DFT results

Mg3CdZn2S6 in Cm, Zn(Mg)^{0} center (site 3 of 3), 36-atom cell, from the pure elements by LDA (remark: doubtful: it includes the strain energy of another functional's geometry) → defect formation enthalpy ΔHf 1.10 eV
Sr2PtAl in R3m by r²SCAN → a-axis length 4.335 Å, unit-cell edge length c 25.12 Å, D_calc 4.841 g/cm^3, average distance from each atom to its closest neighbor 2.909 Å, shortest interatomic distance d_min 2.503 Å
SnSiGe2 in P-4m2, Pb(Si) center (site 1 of 2), 1 in 8 by vdW-DF3-opt2 (remark: doubtful: it includes the strain energy of another functional's geometry) → substitutional energy 0.60 eV
samarium oxysulfide in P-3m1 by SevenNet-0 (machine-learned potential) → V/N 18.0 Å³/atom; vs measured: volume 17.64 Å³/atom (diffraction)
Ga5BAs6 in Cm, V(Ga)^{0} center (site 4 of 5), 72-atom cell by AM05 → theoretical widest DOS gap near the Fermi level EF 0.268 eV, theoretical E_gap (HOMO-LUMO) 0.000 eV
MgZnS2 in Pnma, (010) surface, 9.1 Å film by r²SCAN+D3(BJ)-ATM → E_vac − E_VBM 6.11 eV
SnGeS2Se2 in P21/m, freestanding sheet, 2 layers by r²SCAN+rVV10 → average distance from each atom to its closest neighbor 2.508 Å, thickness t measured between outermost atomic centres 8.933 Å, average layer-to-layer distance 5.915 Å
LaAg9Zn3 in P-1, Pb(Ag) center (10-fold site), 1 in 18 by LDA (remark: doubtful: it includes the strain energy of another functional's geometry) → substitutional energy 0.52 eV